Cu2CdSnTe4 (I-42m) | GGA-PBEsol | lattice constant a: 6.203 Å | lattice constant c: 12.24 Å [experiment: a = 6.2 Å]
Hf2Ga2Al (P4/mbm), Sc substituting for Hf, 1 in 16 | r²SCAN | lattice constant a: 6.647 Å | lattice constant c: 4.015 Å | mean distance from the doped site to its 15 nearest neighbours: 3.126 Å | change in volume per atom: 0.237 %
MgZr3N (Pm-3m) | r²SCAN | lattice constant a: 4.518 Å
La4Ni3O8 (Fmmm) | r²SCAN (remark: doubtful: a missing or small moment may come from starting with too little spin, or none) | lattice constant a: 5.558 Å | lattice constant b: 5.560 Å | lattice constant c: 26.31 Å